chalcopyrite N2NaP | HSE06 | magnetic moment: 0.00 Bohr magnetons per atom
EuTe [P6_3/mmc] | r2SCAN+D3 | atomic volume: 35.2 Å³/atom; vs experiment: EuTe (Fm-3m): volume = 35.68 Å³/atom (diffraction)
Fe2NiP [I-4] | PBE | atomic volume: 11.0 Å³/atom
LuTl [Pm-3m] | r²SCAN | atomic volume: 25.5 Å³/atom
Cl4MgN2Zr2 [P-3m1] | G0W0 from r2SCAN | theoretical difference between the direct and fundamental G0W0 band gaps without excitonic effects: 0.24 eV
LaCu3O4 [Pm-3n] | the learned potential PET-MAD, at its own relaxed structure and not DFT's | mean atomic volume of the MLFF-optimized structure: 11.78 Å³/atom | formation energy from a machine learning potential at its own optimized geometries: -1.581 eV atom⁻¹ | energy relative to competing phases from a machine-learning potential at its own optimized geometries: 41 meV atom⁻¹
FLi [P6_422] | HSE06 | theoretical lowest direct bandgap: 10.28 eV | theoretical density: 2.40 g/cm^3 | energy relative to competing phases: 65 meV atom⁻¹; vs experiment: FLi (Fm-3m): band gap = 13.6 eV (direct, at zone centre); FLi (NaCl type, Fm-3m): density = 2.64 g/cm³
BiGaTeO6 [P312] | r²SCAN | magnetic moment: 0.00 Bohr magnetons per atom
Cd2CsF6K [Pmc2_1] | HSE06 | theoretical energy band gap: 5.38 eV
KLaW2O8 [P4/nnc] | HSE06 | atomic volume: 16.1 Å³/atom
Si2SnTa6 [I4/mcm] | r²SCAN | theoretical density: 13.53 g/cm^3 | energy relative to competing phases: 141 meV atom⁻¹ | cohesive energy of the solid: 7.00 eV atom⁻¹ | DOS at the Fermi level: 0.57 per eV per atom
Lu2Ni9Zn8 [R-3m] | r²SCAN | theoretical energy band gap: 0.00 eV
cubic perovskite NbO3Rb | r²SCAN | bulk modulus B0: 191 GPa
BaEuGd2O5 [Cmcm] | PBE | theoretical density: 7.53 g/cm^3 | energy relative to competing phases: 33 meV atom⁻¹ | cohesive energy of the solid: 6.06 eV atom⁻¹ | DOS at the Fermi level: 0.30 per eV per atom
Mg2S3Zn [C2/m] | r2SCAN+rVV10 | theoretical energy band gap: 2.16 eV
AgBr6Cs2Tc [Fm-3m] | r²SCAN | E_f: -1.12 eV atom⁻¹
Ga4V5 [P6_3/mcm] | PBE | magnetic moment: 0.00 Bohr magnetons per atom
N2NdSm [R-3m] | r2SCAN+rVV10 | E_f: -1.73 eV atom⁻¹
Ca2CrO6V [P2_1/c] | r2SCAN+U | theoretical density: 4.36 g/cm^3 | energy relative to competing phases: 40 meV atom⁻¹
Cl2Pd [C2/m] | rev-vdW-DF2 | theoretical density: 4.17 g/cm^3; vs experiment: Cl2Pd (orthorhombic, Pnnm): density = 4 g/cm³ (291 K)
MnN4Th2 [I4/mmm] | r²SCAN | E_f: -1.50 eV atom⁻¹
NiAs-type MnSe [P63/mmc], double counting: following, kelvin: 600 | PBEsol+DMFT at 600 K | proportion of states on the magnetic ions at that gap's poorer edge: 26 %
AlMo2O6V [R3] | r2SCAN+U (remark: the magnetic order is undecided) | highest magnetic moment on any atom: 1.67 μ_B | μ0M: 0.00 T | energetic preference for ferromagnetism over the lowest-lying alternative ordering: -232 meV per magnetic atom
CsHgI3 [P4/mbm] | r2SCAN+rVV10 | theoretical density: 5.45 g/cm^3 | energy relative to competing phases: 35 meV atom⁻¹ | cohesive energy of the solid: 2.08 eV atom⁻¹